Simulation summary

Task: estimate the revPBE+D3 result for GdAg2 (I4/mmm) (remark: in its own antiferromagnetic order).
Answer: net magnetization 0.00 μ_B/atom

Q: What does PET-OMat (a learned potential that was trained on PBE), at its own relaxed structure and not DFT's give for α-CdSO4?
A: The formation energy from the elements is -1.35 eV atom⁻¹.
As measured, it has a formation enthalpy of -926.17 kJ/mol (298 K).

Task: estimate the PBE0 result for CuLa3GeSe7 (P63, No. 173).
Answer: theoretical band gap 2.90 eV
As measured, it has a band gap of 2.0 eV (hexagonal, approximate value).

Task: estimate the optB86b-vdW result for Fe2B2O5 (P-1, No. 2).
Answer: lattice parameter along the a axis 3.097 angstrom, b 6.485 angstrom, c 8.864 angstrom, angle between the b and c axes 102.61 deg, beta 88.03 deg and unit-cell parameter γ 94.68 deg
Experiment gives Fe2B2O5 (P-1) a = 3.239, b = 6.168, c = 9.387 Å (single crystal, single-crystal X-ray diffraction, on the paper's own axes).

Q: What does RPBE give for tetragonal BaC2 (I4/mmm, No. 139)?
A: The atomic volume is 24.3 Å3/atom.

Q: What does vdW-DF-cx give for Tl2Hg3Te4 (C2/c)?
A: The formation energy from the elements is -0.15 eV atom⁻¹.

Q: What does r2SCAN+rVV10 give for Ba5B3O9F (Pnma, No. 62)?
A: The binding energy per atom relative to free atoms is 6.33 eV atom⁻¹.

Q: What does r2SCANh give for cubic ZrBaO3 (Pm-3m, No. 221)?
A: The ε_∞ is 4.28.
In experiments on it, the electronic permittivity is 4.

Task: estimate the vdW-DF-cx result for rhombohedral Bi2Se3.
Answer: v_L 2.99 km s⁻¹, shear sound velocity 1.74 km s⁻¹ and Debye characteristic temperature 182 K
In experiments on it, the Debye temperature is 182 K (calorimetric, low-temperature specific heat).

Task: estimate the r2SCAN result for mixed-valence perovskite AuCsI3.
Answer: lattice parameter along the a axis 8.355 angstrom and c 12.265 angstrom
As measured, AuCsI3 (I4/mmm) has a = 8.285, c = 12.085 Å (tetragonal distorted perovskite, single crystal, 298 K, single-crystal X-ray diffraction).

Q: What does RPBE give for Ba4Ru3O10 (Cmce)?
A: The bulk modulus is 85 GPa.
When it is measured, the bulk modulus is 113.3 GPa (X-ray diffraction to 5.4 GPa).

Task: estimate the vdW-DF-cx result for c-Zr3N4.
Answer: atomic volume 10.8 Å3/atom
In experiments on it, the volume is 10.94 Å³/atom (diffraction).

Q: What does HSE06, corrected for spin-orbit coupling give for TaTlS3 (Pnma, No. 62)?
A: The theoretical band gap is 1.23 eV.
Experiment gives it an optical gap of 0.78 eV (at an unstated temperature).

Q: What does r2SCANh give for W18O49 (P2/m, No. 10)?
A: The atomic volume is 13.1 Å3/atom.
When it is measured, the volume is 13.16 Å³/atom (diffraction).

Task: estimate the RPBE result for Nowotny–Juza ZnLiN.
Answer: lattice parameter along the a axis 4.979 angstrom
As measured, it has a = 4.877 Å (fluorite type).

Q: What does HSE06 give for zinc-blende GaP (F-43m) (on the r2SCAN structure) (remark: on the structure from r²SCAN, of the electrons alone, at long wavelengths)?
A: The n is 2.98 and the optical birefringence is 0.000.
As measured, it has a refractive index of 3.452 (zincblende, 300 K).